DFT results

Formula & Symmetry & Method & Remark & Result & experiment \\
\hline
O6 Sc3 Y1 & Ia$\bar{3}$, no. 206 & hybrid DFT (HSE06) & - & calculated lowest direct bandgap 5.47 eV; bandgap calculated with spin–orbit coupling (SOC) 5.41 eV & - \\
TeO3 & R-3c & hybrid DFT (HSE06) & - & calculated lowest direct bandgap 3.01 eV; bandgap calculated with spin–orbit coupling (SOC) 3.02 eV; density 6.32 g/cm³; energy relative to competing phases -15 meV atom⁻¹ & optical gap 3.1 eV (at an unstated temperature, by diffuse reflectance), density 5.07 g/cm³ \\
Ga2 O7 Ti2 & P2$_1$/c, no. 14 & hybrid DFT (HSE06) & - & calculated lowest direct bandgap 5.24 eV; bandgap calculated with spin–orbit coupling (SOC) 5.21 eV; density 4.13 g/cm³; energy relative to competing phases 81 meV atom⁻¹ & - \\
Sc2S3 & R-3m & r2SCAN+D4 & - & calculated lowest direct bandgap 2.57 eV & Sc2S3 (Fddd): band gap 2.8 eV \\
Na2Si4O9 & Ccc2 & hybrid DFT (HSE06) & - & calculated lowest direct bandgap 6.76 eV & - \\
Ac1 I3 & P$\bar{6}$, no. 174 & r2SCAN+rVV10 & - & calculated lowest direct bandgap 3.20 eV & - \\
NdTaO4 & P21/c & hybrid DFT (HSE06) & 4f levels left out & calculated lowest direct bandgap 4.30 eV & - \\
Ga3 O6 Sc1 & P2$_1$/m, no. 11 & hybrid DFT (HSE06) & - & calculated lowest direct bandgap 4.67 eV; bandgap calculated with spin–orbit coupling (SOC) 4.67 eV & - \\